Crystal & Symmetry & Case & Method & Remark & Result & lab value \\
\hline
AlN (aluminum nitride) & R3m & - & rev-vdW-DF2 & - & calculated bandgap energy 3.86 eV & AlN (phase not stated): band gap 5.9 eV (298 K, listed as indirect) \\
cobalt tin silicide (Co$_{2}$Sn$_{2}$Si) & P$\bar{3}$m1 & - & r²SCAN & doubtful: two programs disagree under PBEsol & c-axis Drude plasma frequency 3.776 eV; ρ$_{0λ}$ along c 17.82 10⁻¹⁶ Ω m² & - \\
intermetallic CuIn$_{2}$ & Fm$\bar{3}$m & - & GGA-PBEsol & - & C$_{44}$ 32.99 GPa; Poisson's ratio (Voigt–Reuss–Hill average) 0.303; isotropic aggregate V$_{P}$ 3.786 km/s; polycrystalline shear wave velocity 2.014 km/s; Θ$_{D}$ (elastic) 245.0 K & - \\
B2S2Te9 & C2 & - & r2SCAN+D4 & - & cell volume per atom 29.4 Å³/atom & - \\
Pb$_{3}$PtS$_{7}$Te & R3m & - & rev-vdW-DF2 & - & polycrystalline shear modulus in the Voigt-Reuss-Hill approximation 4.64 GPa; E$_{VRH}$ 13.16 GPa; C$_{11}$ 45.66 GPa; C$_{12}$ 24.37 GPa; C$_{13}$ 18.84 GPa; C$_{33}$ 31.97 GPa & - \\
cadmium lead sulfide (Cd$_{2}$PbS$_{3}$) & P6$_{3}$mc & - & HSE & - & formation energy -0.63 eV/atom & - \\
CN2OS2 & P212121 & at 4 GPa & DD-r2SCANH & - & calculated smallest direct gap 4.281 eV & - \\
CuAuCdGeTe$_{4}$ & I$\bar{4}$ & - & r2SCAN+rVV10 & - & cell volume per atom 29.5 Å³/atom & - \\
Sr$_{3}$Ga$_{3}$Ge$_{2}$SbO$_{14}$ & P321 & biaxially strained by +3% in the (0001) plane, cell otherwise fixed & SOGGA & - & calculated smallest direct gap 2.975 eV & - \\
calcium zinc silicide (CaZnSi) & P6$_{3}$/mmc & - & r²SCAN & - & formation energy -0.53 eV/atom & - \\
Rb2In2SiGe3O12 & P1 & - & GGA-PBEsol & - & polycrystalline shear modulus in the Voigt-Reuss-Hill approximation 45.86 GPa; E$_{VRH}$ 118.6 GPa; Poisson's ratio (Voigt–Reuss–Hill average) 0.293; isotropic aggregate V$_{P}$ 5.539 km/s; polycrystalline shear wave velocity 2.995 km/s & - \\
molybdenum niobium silicide (Mo$_{2}$NbSi$_{2}$) & P4/mbm & - & HSE12 & - & cell volume per atom 14.5 Å³/atom & - \\
Ga2Al2PSb2As & C2 & - & r²SCAN & - & calculated bandgap energy 1.15 eV & - \\
M-yttrium tantalate & C2/c & at 1.5 gigapascals & LDA & - & cell volume per atom 11.6 Å³/atom & YTaO4 (P2/c) at ambient pressure: volume 12.25 Å³/atom (diffraction) \\
wurtzite indium antimonide & P6$_{3}$mc & -3% equibiaxial strain in (0001) & r²SCAN & - & cell volume per atom 33.7 Å³/atom & unstrained InSb (F-43m): volume 33.85 Å³/atom (diffraction) \\
titanium gallium silicide (Ti$_{4}$GaSi) & I422 & - & LDA & - & electronic density of states near the Fermi level (within about 0.2 eV) 0.865 states/eV per atom & - \\